LaCo<sub>2</sub>B<sub>2</sub> (space group I4/mmm, tetragonal), under biaxial strain of -3% in the (001) plane / DFT (r2SCAN) / minimum optical phonon frequency ω<sub>min</sub> at the Γ point (imaginary modes negative) 123.7 cm^-1 / phonon-limited in-plane resistivity ρ<sub>ab</sub> at 300 K 22.56 uOhm cm / c-axis electron-phonon resistivity at 300 K 17.86 uOhm cm / electron-phonon coupling constant λ 0.335 / electron mean free path at 300 K 7.068 nm; vs experiment: unstrained LaCo2B2 (I4/mmm): resistivity = 70 μΩ cm (polycrystal, 300 K, DC four-probe)
Mg2HgZn2Te5 (space group R3m), at 2 GPa / DFT (r2SCAN) (remark: without LO-TO splitting) / highest-frequency Γ mode without LO–TO splitting 300 cm^-1
FePtNi10 (space group C2/m), -2.4% uniaxial strain along [010] / SevenNet-0 (machine-learned potential) (remark: without LO-TO splitting) / highest-frequency Γ mode without LO–TO splitting 298 cm^-1
InGaAl2N4 (space group No. 111), at a pressure of 5 GPa / DFT (r2SCAN) / lattice parameter a 4.521 angstrom / unit cell dimension c 4.517 angstrom / crystallographic density D<sub>x</sub> 5.297 g cm⁻³ / mean nearest-neighbour distance 1.927 angstrom / smallest first-neighbour distance of aluminum 1.893 angstrom / d<sub>max</sub> from Al to its first coordination shell 1.893 angstrom